DFT results

Within LDA, alpha-Mg2V2O7 (P21/c) (-2% uniaxial strain along [010]) is found to have a volume of 11.4 Å³ per atom. As measured, unstrained Mg2V2O7 (P21/c) has a volume of 11.74 Å³/atom (diffraction).